First-principles data

Task: estimate the HSE06 result for chalcopyrite AgGaTe2.
Answer: atomic volume 31 A^3/atom
Experimentally, it has a volume of 29.51 Å³/atom (diffraction).

Task: estimate the GLLB-SC result for beta-Ge3N4 in #176 (+3.6% shear, axes [1-100] and [11-20]).
Answer: computed minimum direct band gap 3.789 eV

Q: What does LDA give for α-HgS?
A: The atomic volume is 21 A^3/atom.
In experiments on it, the volume is 23.55 Å³/atom (diffraction).

Q: What does MN12-SX give for Cs2InCl5 in #123 (-1% strain applied along the [100] axis)?
A: The computed minimum direct band gap is 3.814 eV.

Q: What does PET-MAD-S 1.6 (machine-learned potential) give for Nb4VB6 in Cmmm?
A: The polycrystalline shear modulus in the Voigt-Reuss-Hill approximation is 183.6 GPa, the VRH Young's modulus is 431.7 GPa, the isotropic Poisson ratio (VRH) is 0.176, the speed of sound (longitudinal, polycrystalline) is 8.164 km/s, the polycrystalline shear wave velocity is 5.119 km/s and the θD from elastic constants is 766.3 K.

Q: What does PBEsol give for CsKGa2Pb2 in P4mm?
A: The computed energy band gap is 0.0 eV.

Task: estimate the TM result for anti-La2O3-type Mg3N2.
Answer: reciprocal of the direction-averaged inverse hole effective mass 0.399 mₑ

Q: What does HSE06 give for Hf6CoS2 in #189?
A: The average DOS within approximately ±0.2 eV of the Fermi level is 0.397 states/eV per atom.

Task: estimate the MACE-MPA-0 (machine-learned potential) result for B2O3-I (-3% strain applied along the [0001] axis).
Answer: strain energy 0.716 meV atom⁻¹ and uniaxial stress (tension positive) -0.777 GPa

Q: What does r2SCAN give for Sr2RuMnO6 in #127?
A: The heat of formation is -2.4 eV/atom.

Q: What does r2SCAN give for Ni6ZnIn in P-6m2 (no spin)?
A: The average DOS within approximately ±0.2 eV of the Fermi level is 1.577 states/eV per atom and the total energy minus that of the run with ferromagnetic starting moments is 34.90 meV per Ni atom.

Q: What does MACE-MPA-0 (machine-learned potential) give for K2ZrTaN6 in #225?
A: The softest optical mode frequency at q = 0 (negative if unstable) is 94.39 cm^-1.

Q: What does r²SCAN+D3(BJ) give for C4H10N4O2 in #2 (at 2 GPa) (remark: doubtful: the cell may not be fully relaxed)?
A: The computed energy band gap is 5.2 eV.

Task: estimate the r2SCAN result for K4AuCuAsP in Cm (at 3 GPa).
Answer: effective mass of electrons 0.32 mₑ

Task: estimate the PET-OMat-S (machine-learned potential) result for ordered Si0.5Ge0.5 in #156.
Answer: atomic volume 22 A^3/atom

Task: estimate the r2SCAN result for GeBi2Se2Te2 in #166 (at 2 GPa).
Answer: atomic volume 27 A^3/atom

Task: estimate the PET-MAD-S 1.6 (machine-learned potential) result for Ga6AlP3As4 in #44 (remark: without LO-TO splitting).
Answer: ω_max(Γ) 396 cm^-1

Q: What does HSE06 give for In4SnSe8 in #160?
A: The computed energy band gap is 0.4 eV.

Q: What does r²SCAN+D3(BJ) give for ordered HfTe1.25S0.75 in #8?
A: The computed energy band gap is 0.0 eV.

Task: estimate the HSE06 result for a freestanding sheet of C3NH5Cl.
Answer: softest optical mode frequency at q = 0 (negative if unstable) 20.41 cm^-1

Q: What does GAM give for Ti2GaC in R3m (+1% uniaxial strain along [1-100])?
A: The average DOS within approximately ±0.2 eV of the Fermi level is 0.321 states/eV per atom and the Fermi-surface average of vF is 4.499 10⁵ m/s.

Task: estimate the MACE-MPA-0 (machine-learned potential) result for Ti2TaVGe2 in #71.
Answer: atomic volume 16 A^3/atom

Q: What does PBEsol give for Pt3Ag in #25?
A: The atomic volume is 15 A^3/atom.
Experimentally, Pt3Ag (Pm-3m) has a volume of 14.83 Å³/atom (diffraction).

Q: What does BEEF-vdW give for Fe4Pt3Ag2 in #12?
A: The average DOS within approximately ±0.2 eV of the Fermi level is 0.727 states/eV per atom, the near-EF spin polarization is -59.69 % and the highest spin moment of any atom is 2.901 μB.